DFT results

NbVW in P-3m1, +1.8% shear strain between [0001] and [1-100]
functional: r²SCAN
theoretical band-gap energy: 0.0 eV

Sn2S3Se in P-1, +1.6% biaxial strain in the (100) plane, other dimensions held
functional: PBE0
theoretical band-gap energy: 2.3 eV

La1 Na1 S1 Se2 Sr1 in Cmcm, on the lattice of SrLaAgSSe2
functional: HSE06
theoretical band-gap energy: 2.4 eV

Au1 Ga1 Mg1 Y1 in F-43m, -1% uniaxial strain along [110]
functional: TM
theoretical band-gap energy: 0.0 eV

α-AgGaO2, at 5 GPa
functional: GLLB-SC
theoretical band-gap energy: 1.7 eV
experiment: AgGaO2 (R-3m) at ambient pressure: optical gap 2.4 eV (powder, optical onset)

Nb1 Ta1 Ti1 in P3m1
functional: TASK
theoretical band-gap energy: 0.0 eV

Ga5P4Sb in R3m, at 3 GPa
functional: HISS+SOC
theoretical band-gap energy: 0.6 eV

O8 Ta2 W1 in Cm, +0.75% biaxial strain in the (001) plane
functional: TASK
theoretical band-gap energy: 2.1 eV

Ag2ZnSiSe2S2 in C2
functional: optB86b-vdW
theoretical band-gap energy: 1.1 eV

Cs1 H1 Sn1 in Ama2, +1.5% shear strain between [010] and [100]
functional: DD-r2SCANH
theoretical band-gap energy: 1.4 eV

Nb10CoRh in C2/m
functional: HISS
theoretical band-gap energy: 0.0 eV

Al1 Ga1 Se4 Zn1 in I-4
functional: PBEsol
theoretical band-gap energy: 1.9 eV

CsGaSe2 in C2/c, at 1 GPa
functional: r2SCAN50
theoretical band-gap energy: 6.0 eV

Mg1 O2 Zn1 in P-4m2
functional: r²SCAN
theoretical band-gap energy: 2.2 eV
experiment: Mg0.5Zn0.5O (alloy): band gap 4.5 eV (film)

I8 Li1 Rb3 in Cm
functional: r²SCAN
theoretical band-gap energy: 1.8 eV

BaPb2N2 in P-3m1, on the lattice of BaCd2N2
functional: HSE06
theoretical band-gap energy: 0.5 eV

Ag1 Ni2 Pd1 Sn2 in Cmmm, +2.4% biaxial strain in the (100) plane
functional: r2SCAN+SOC
theoretical band-gap energy: 0.0 eV

Ag1 I4 Tl1 in I-4, at 3 GPa
functional: HISS
theoretical band-gap energy: 1.6 eV

Al1 In1 S1 Se2 in Cc
functional: HSE06
theoretical band-gap energy: 2.5 eV

Bi2 Li5 Rb1 in P3m1
functional: B1WC
theoretical band-gap energy: 0.5 eV

Al1 N2 Sc1 in R-3m, at 16 GPa
functional: r²SCAN
theoretical band-gap energy: 1.0 eV

Pb1 Se6 Sn5 in C2/m
functional: TPSS
theoretical band-gap energy: 0.0 eV

B1 Mg3 N3 in P4/mmm
functional: HSE06
theoretical band-gap energy: 1.3 eV

CdI2-type HfS2, at 4.5 GPa
functional: rev-vdW-DF2
theoretical band-gap energy: 0.4 eV
experiment: HfS2 (P-3m1) at ambient pressure: band gap 1.96 eV (indirect)